GeSi2 (space group No. 164), -1% biaxial strain parallel to (0001) by HSE06@PBE -> calculated smallest direct gap 2.075 eV
TaMoN2 (space group No. 164), -0.8% biaxial strain parallel to (10-10) by PBE -> density of states within about 0.2 eV of the Fermi level 0.400 states/eV per atom, mean Fermi velocity 6.076 10⁵ m/s, energy relative to the unstrained cell 2.868 meV/atom, mean in-plane stress, positive in tension -5.571 GPa
NaCrAs2O7 (space group No. 4) by PBE+U -> net magnetic moment 0.27 μB per atom
RhCo (space group No. 187), +1.5% biaxial strain in (11-20), no Poisson relaxation by PBE -> density of states at the Fermi level 1.003 states/eV per atom, mean Fermi velocity 3.758 10⁵ m/s, spin polarisation near the Fermi level -39.01 %, largest spin moment on one atom 1.989 μB, energy relative to the unstrained cell 9.296 meV/atom, mean in-plane stress, positive in tension 7.509 GPa
lithium scandium oxide (space group No. 62) by r2SCAN -> calculated band gap 4.85 eV
GaSc5N6 (space group P-6m2) by LDA (remark: doubtful: it includes the strain energy of another functional's geometry) -> formation energy -1.92 eV per atom
TiFeCl6, sheet by optB86b-vdW -> net magnetic moment 0.50 μB per atom
calcium dichloride (space group No. 58), in the unit cell of CaBr2 by PBEsol -> mean distance to the nearest neighbour 2.804 Å, mean distance from the Cl site to its 3 nearest neighbours 2.842 Å
Zn6GaBi (space group No. 166) by PBE -> volume 18.6 Å³ per atom
Ti3PdSi4 (space group No. 6), -2% biaxial strain parallel to (001) by r2SCAN -> volume 14.7 Å³ per atom
BaCaSn2O6 (space group P4/mmm) by PBEsol -> volume 13.5 Å³ per atom
TaNbW2 (space group No. 216), at a pressure of 12 GPa by PET-OMAD-S (machine-learned potential) -> lowest optical phonon at the zone centre (negative if imaginary) 160.9 cm⁻¹
Mn2Fe2Ni (space group No. 42) by PET-OMat-S (machine-learned potential) (remark: without LO-TO splitting) -> highest zone-center phonon frequency 295 cm⁻¹
HgGeTe2, 2D form by RPBE (remark: doubtful) -> ionization potential 5.21 eV
InAlN2 (space group P3m1), +2% uniaxial strain along [0001], other dimensions held by GW (G0W0 from PBE) -> calculated band gap 1.51 eV [measured: Al0.5In0.5N (alloy, wurtzite, P63mc): optical gap 2.56 eV (film, sputtered on sapphire, degenerate n-type 10^20-10^21 cm-3, Burstein-Moss shifted)]
Ru2Cl3Br3 (space group No. 6) by r2SCAN (remark: doubtful) -> density of states within about 0.4 eV of the Fermi level 0.551 states/eV per atom
AgSb2Au (space group Cmmm) by LDA -> density of states within about 0.2 eV of the Fermi level 0.388 states/eV per atom, mean Fermi velocity 12.14 10⁵ m/s
Mg5HgSTe5 (space group No. 8) by PBE0@PBE -> calculated band gap 2.97 eV
Zr2BiAs3S12 (space group No. 6) by r2SCAN+rVV10 -> hole mass (harmonic mean over directions) 1.499 m_e
InGa2AlSb4 (space group No. 160), -1.5% biaxial strain parallel to (0001) by r2SCAN -> calculated band gap 0.34 eV
alpha-aluminium oxide (space group No. 167), -2.4% biaxial strain parallel to (0001) by rigid-ion Morse (force field) -> volume 8.1 Å³ per atom [measured: unstrained Al2O3 (R-3c): volume 8.48 Å³/atom (diffraction)]
InScSTe2, sheet, +1% biaxial strain in its plane by LAK (remark: doubtful) -> ionization potential 5.40 eV
Heusler MnRh2Sn (space group No. 225) by PET-OMat-S (machine-learned potential) -> lowest optical phonon at the zone centre (negative if imaginary) 143.3 cm⁻¹
zinc-blende cadmium monoxide by LAK -> volume 17.2 Å³ per atom [measured: CdO (Fm-3m): volume 12.94 Å³/atom (diffraction)]
ZrTi2NbSi8 (space group No. 6), -2% strain applied along the [100] axis by PET-OMAD-S (machine-learned potential) -> energy relative to the unstrained cell 3.220 meV/atom, uniaxial stress, positive in tension -3.506 GPa
ZrTiSe4, sheet, +0.8% biaxial strain in its plane by PBE (remark: without LO-TO splitting) -> highest zone-center phonon frequency 269 cm⁻¹
W3NbS5Se3 (space group No. 156) by optB88-vdW -> volume 19.9 Å³ per atom
wurtzite beryllium telluride, uniaxial strain ∥ [11-20]: +1.5%, transverse dimensions constant by PBEsol -> static dielectric constant 8.5
CdZnGa4O8 (space group No. 216) by HSE06@PBE -> calculated smallest direct gap 3.599 eV
MnCu4Ni3O8 (space group R-3m) by r2SCAN -> calculated gap between filled and empty bands at the mesh's k-points, which can be wider than the band gap (0 if under 0.1 eV) 0.00 eV
MgPbGe2N4 (space group Cm), at 2 GPa by PBE -> lattice constant a 9.190 Å, lattice constant b 5.636 Å, lattice constant c 5.231 Å, density 6.391 g/cm³, mean distance to the nearest neighbour 1.936 Å, shortest distance from N to its first shell of neighbours 1.829 Å
alpha-PbO2-type titanium(IV) oxide, uniaxial strain ∥ [001]: +1%, transverse dimensions constant by vdW-DF-C09 (remark: without LO-TO splitting) -> highest zone-center phonon frequency 807 cm⁻¹ [measured: unstrained TiO2 (rutile, P42/mnm): highest zone-centre phonon 826 cm⁻¹ (Raman-active B2g mode)]